Calculated properties

According to DFT-r2SCAN, the (011) surface of IrPd2Sb3 [Pnma] has a surface energy of 0.9 J/m2.
According to DFT-r2SCAN, the (0001) surface of Nb2S3 [P63/mmc] has a surface energy of 0.0 J/m2.
At the DFT-r2SCAN level, rhombohedral Ag₃ReO₆ [R-3, #148] shows a net magnetic moment of 0.2 μB/atom.
At the DFT-HSE06 level, tetragonal Ga₄AlN₅ [P-4m2, #115] shows a calculated band gap of 3.1 eV. In the lab, Al0.2Ga0.8N (alloy, wurtzite, P63mc) shows a band gap of 3.88 eV (film, 295 K, optical transmission).